Crystal & Space group & System & Functional & Remark & Result & lab value \\
\hline
YTeI & Pmmn, orthorhombic & - & rev-vdW-DF2 & - & bulk modulus 22 GPa & - \\
WMoIrCu & Pmmm, orthorhombic & - & HSE06 & - & energy of formation 0.14 eV/atom & - \\
NbO & Pm-3m & +1% uniaxial strain along [111], other dimensions held & N12 & without LO-TO splitting & top optical phonon 539 cm-1 & - \\
Ti$_2$CuAl$_3$ & Cmmm, orthorhombic & - & r2SCAN & - & density of states within about 0.2 eV of the Fermi level 0.493 states/eV per atom; Drude plasma energy (mean over directions) 3.588 eV; resistivity times mean free path, ρλ (mean over directions) 17.05 10⁻¹⁶ Ω m² & - \\
Zr$_2$AgZn & P4/mmm, tetragonal & - & mBEEF & - & density of states within about 0.2 eV of the Fermi level 0.974 states/eV per atom; mean Fermi velocity 3.559 10⁵ m/s & - \\
MoPtNi$_2$ & Pmm2, orthorhombic & - & PBEsol & - & energy relative to the I-4m2 structure 57.89 meV/atom; Poisson's ratio (Hill average) 0.310; longitudinal speed of sound in a polycrystal 5.623 km/s; transverse speed of sound in a polycrystal 2.953 km/s; elastic Debye temperature 420.6 K & - \\
SrRuP & P4/nmm, tetragonal & -0.8% biaxial strain parallel to (001) & r2SCAN & - & strain normal to the (001) plane 0.643 % & - \\
Hf$_2$RuZn & P4/mmm, tetragonal & - & OFR2 & - & volume 17.0 Å³/atom & - \\
trigonal silver fulminate (AgNCO) & - & - & r2SCAN & - & lowest optical phonon at the zone centre (negative if imaginary) 19.67 cm⁻¹; mean electronic relative permittivity 3.526; long-wavelength refractive index (mean over directions) 1.878; birefringence (extraordinary less ordinary index) 0.359 & - \\
Cs$_2$Cd$_2$SnTe$_4$ & C2/m, monoclinic & - & mTASK & doubtful & mean electron mass 0.33 m_e & - \\
ordered Mg$_{0.5}$Zn$_{0.5}$S & I-42d, tetragonal & - & PET-OMAD-S+D3(BJ) (machine-learned potential) & - & energy of formation -1.18 eV/atom & - \\
Fe$_2$Zn$_2$OSe$_3$ & C222, orthorhombic & - & optB86b-vdW & - & density of states within about 0.4 eV of the Fermi level 0.712 states/eV per atom; largest spin moment on one atom 2.645 μB & - \\
Ra$_2$YAsO$_6$ & Fm-3m, cubic & - & PBEsol & - & bulk modulus 146 GPa & - \\
Ti$_3$Nb$_2$Au & P4/mmm, tetragonal & - & PET-MAD-S 1.6 (machine-learned potential) & - & energy of formation -0.15 eV/atom & - \\
GaBNAs & P-6m2 & - & r2SCAN+D3(BJ) & - & hole mass (harmonic mean over directions) 0.190 m_e & - \\
ZrMoCN & P-6, hexagonal & - & PBEsol & - & energy of formation -0.59 eV/atom & - \\
NiCu$_2$Sn & Amm2, orthorhombic & - & HSE06 & - & computed band gap 0.00 eV & - \\
CsIrS₂ & P6₃/mmc & - & r2SCAN & - & volume 22.5 Å³/atom & - \\
Si$_7$C & I-42m, tetragonal & - & HSE06 & - & volume 17.0 Å³/atom & - \\
tetragonal scheelite BiVO4 & I41/a & -1.5% biaxial strain in the (110) plane & r2SCAN & - & lowest optical phonon at the zone centre (negative if imaginary) 61.86 cm⁻¹; mean electronic relative permittivity 6.550; long-wavelength refractive index (mean over directions) 2.559 & unstrained BiVO4 (phase not stated): refractive index = 2.45 (at 670 nm, mean index) \\
MgIn$_2$HfO$_6$ & R3, rhombohedral & - & r2SCAN & - & lowest optical phonon at the zone centre (negative if imaginary) 124.7 cm⁻¹ & - \\
Li$_2$BaSbP & I4mm, tetragonal & - & LAK & doubtful: it includes the strain energy of another functional's geometry & energy of formation -0.84 eV/atom & - \\
V$_5$Pt & Cmmm, orthorhombic & - & SevenNet-0 (machine-learned potential) & - & volume 13.8 Å³/atom & - \\
Mg$_3$Hg$_2$Se$_3$Te$_2$ & Cm, monoclinic & - & LDA & doubtful: the gap is so narrow that the bands may be inverted & mean electron mass 0.06 m_e & - \\
V2S3Se & Pm & - & r2SCAN+D3(BJ) & - & energy of formation -1.05 eV/atom & - \\
VRhZn & P4/nmm & - & r2SCAN & - & lowest optical phonon at the zone centre (negative if imaginary) 103.5 cm⁻¹ & - \\
Cs$_3$RbNi$_2$O$_4$ & Amm2, orthorhombic & - & HSE06 & - & computed band gap 3.88 eV & - \\
K2SnCd2Te4 & C2/m & - & EV93 & doubtful & mean electron mass 0.39 m_e & - \\
Sn$_4$O$_5$ & I4/m, tetragonal & - & HSE06 & - & computed band gap 0.00 eV & - \\
skippenite (Bi$_2$Se$_2$Te) & R-3m, rhombohedral & - & DD-r2SCANH & - & computed smallest direct gap 1.206 eV & Bi2Se2Te (alloy, R-3m): band gap = 0.25 eV (ARPES at 10-80 K) \\
RbNaZnF6 & P312 & - & PET-MAD-S 1.6 (machine-learned potential) & - & lowest optical phonon at the zone centre (negative if imaginary) 55.30 cm⁻¹ & - \\
ordered MgSe$_{0.5}$Te$_{0.5}$ & P4/mmm, tetragonal & - & GLLB-SC & - & computed smallest direct gap 2.520 eV & - \\